Rb2MnTe2 (space group Ibam) was studied in PBE, where its mean atomic volume equals 41 A^3/atom. Experimentally, Rb2MnTe2 (Ibam) has a volume of 39.08 Å³/atom (diffraction).

Within rSCAN, SrLi4CTe (space group No. 160) (under 3 GPa pressure) is found to have a mean atomic volume of 17 A^3/atom.

Within GFN1-xTB (tight binding), corundum-type Ga2O3 (-1% biaxial strain parallel to (11-20)) is found to have a mean atomic volume of 10 A^3/atom. In the lab, unstrained Ga2O3 (C2/m) shows a volume of 10.44 Å³/atom (273 K, diffraction).

Within PBE, AlN (space group Fm-3m) (-1% biaxial strain in the (111) plane) is found to have a mean atomic volume of 8 A^3/atom. Experiment gives unstrained AlN (P63mc) a volume of 10.43 Å³/atom (diffraction).

TaWMoN3 (space group P3m1) was studied in PBE, where its mean atomic volume equals 11 A^3/atom.

alpha-Sr2VO4 (space group No. 139) was studied in PBEsol, where its mean atomic volume equals 13 A^3/atom. Experiment gives Sr2VO4 (I4/mmm) a volume of 13.22 Å³/atom (diffraction).

ZrGeO4 (space group No. 65) ([100] axis strained uniaxially by +2%) was studied in PBEsol, where its mean atomic volume equals 11 A^3/atom. Experimentally, unstrained ZrGeO4 (I41/a) has a volume of 10.41 Å³/atom (diffraction).

corundum-type In2O3 (space group R-3c) (+2% biaxial strain in the (0001) plane) was studied in PET-OMat-S (machine-learned potential), where its mean atomic volume equals 14 A^3/atom. Experiment gives unstrained In2O3 (R-3c) a volume of 12.61 Å³/atom (diffraction).